DFT results

As measured, MgMoN2 (P63/mmc) has a = 2.924 Å (powder XRD).
Q: What does DFT-r2SCAN give for layered hexagonal MgMoN2?
A: The cell length a is 2.911 angstrom, the unit-cell parameter c is 10.52 angstrom, the density is 6.379 g/cm³, the mean nearest-neighbour distance is 2.127 angstrom, the minimum first-shell coordination distance d_min of Mo is 2.120 angstrom and the distance from Mo to its farthest first-shell neighbor is 2.120 angstrom.

Q: What does DFT (LDA) give for Zn3CdP8 [P1]?
A: The mh* (harmonic average over directions) is 0.420 m_e.

Task: estimate the HSEsol result for Ga3AlP3N [Pmm2].
Answer: theoretical minimum direct band gap 0.702 eV

Q: What does DFT-PBEsol give for Al3B2As5 [R3m]?
A: The lowest ω_opt(Γ) (< 0 if imaginary) is 49.71 cm-1, the lattice thermal conductivity at 300 K, averaged over x, y and z is 31.41 W/m-K, the lattice thermal conductivity κ⊥ (normal to c) at 300 K is 36.78 W/m-K and the average lattice thermal conductivity of the isotopically pure crystal at 300 K is 31.67 W/m-K.

Q: What does DFT-PBEsol give for Cd3Zn2S4Te [Imm2]?
A: The G_Hill is 21.20 GPa, the Hill-averaged Young's modulus is 56.85 GPa, the highest Gamma-point phonon wavenumber of the calculated cell is 313.8 cm-1, the Poisson's ratio νH in the Hill approximation is 0.341, the polycrystalline P-wave velocity is 4.167 km s⁻¹ and the transverse elastic wave velocity in the polycrystal is 2.048 km s⁻¹.

Q: What does DFT (LDA) give for ZrAgIn [F-43m]?
A: The lowest ω_opt(Γ) (< 0 if imaginary) is 159.7 cm-1.

Q: What does DFT-HSE06 give for TaCoPtZn [I-4m2] (remark: without LO-TO splitting)?
A: The maximum zone-center phonon frequency (no LO-TO splitting) is 222 cm-1.

Task: estimate the PET-MAD-S 1.6 (machine-learned potential) result for Li2RaSiS4 [I-42m] (remark: without LO-TO splitting).
Answer: maximum zone-center phonon frequency (no LO-TO splitting) 496 cm-1

Q: What does DFT-r2SCAN give for HfTiAu2 [P4mm] (-1.5% equibiaxial strain in (001))?
A: The theoretical VBM–CBM gap is 0.0 eV.

Task: estimate the DFT-r2SCAN result for Ga5Al3Sb2As6 [Amm2].
Answer: highest Gamma-point phonon wavenumber of the calculated cell 368.5 cm-1 and E_mix (ref. Ga5Al3Sb8 and Ga5Al3As8, both Amm2) 17.74 meV/atom

Q: What does DFT-PBEsol give for CrB-type molybdenum monoboride ((001) in-plane biaxial strain of +1.6%, no out-of-plane cell relaxation)?
A: The lowest ω_opt(Γ) (< 0 if imaginary) is 181.9 cm-1.

Measurements on NaFeO2 (Pna21) find a volume of 13.60 Å³/atom (diffraction).
Task: estimate the MACE-MPA-0 (machine-learned potential) result for alpha-NaFeO2 [R-3m] (remark: not the ground state).
Answer: average volume per atom 11 A^3/atom

Task: estimate the MACE-MPA-0 (machine-learned potential) result for RuIrNi2Al4 [Pmm2] (remark: without LO-TO splitting).
Answer: maximum zone-center phonon frequency (no LO-TO splitting) 351 cm-1

Task: estimate the DFT-HSE06 result for RuTiAl [I4mm] (remark: doubtful: it includes the strain energy of another functional's geometry).
Answer: E_form -0.8 eV/atom

Task: estimate the DFT-PBEsol result for K2InBr5 [C2].
Answer: Debye temperature ΘD from the average sound velocity 92.92 K

Task: estimate the DFT-HSE06 result for RuIn3 [P4_2/mnm].
Answer: theoretical minimum direct band gap 1.113 eV

Q: What does BEEF-vdW give for NiPSe [P3m1]?
A: The density of states N(E) averaged over approximately EF ± 0.2 eV is 0.407 states/eV per atom and the mean Fermi velocity ⟨vF⟩ is 5.944 10⁵ m/s.

Q: What does EAM (force field) give for Au2Cu3 [R-3m] (remark: without LO-TO splitting)?
A: The maximum zone-center phonon frequency (no LO-TO splitting) is 308 cm-1.

Task: estimate the DFT-r2SCAN result for SrZnCuGe2 [I-4m2].
Answer: bulk resistivity at room temperature 15 μΩ·cm

Task: estimate the DFT (LDA) result for Ti3HfIn2 [P4/mmm].
Answer: density of states N(E) averaged over approximately EF ± 0.2 eV 0.996 states/eV per atom

Q: What does SOGGA11 give for Gd6TeO12 [R-3]?
A: The total magnetic moment per atom is 2.2 μ_B/atom.

Task: estimate the DFT-HSE06 result for BaSrAuAs [F-43m].
Answer: electron effective mass 0.15 m_e

Task: estimate the DFT-PBEsol result for ZnGeSb [P-3m1].
Answer: average volume per atom 26 A^3/atom

Q: What does SCAN+rVV10 give for La2YGa [P4/mmm] (remark: doubtful)?
A: The density of states N(E) averaged over approximately EF ± 0.2 eV is 0.929 states/eV per atom.